C4H14Cl4CuN2 (P21/c): theory against experiment

### Volume
| source | value | notes |
|---|---|---|
| r²SCAN+rVV10 | 9.95 Å³/atom | calculated |
| lab | 10.38 Å³/atom | 295 K, diffraction |
| lab | 11.18 Å³/atom | diffraction |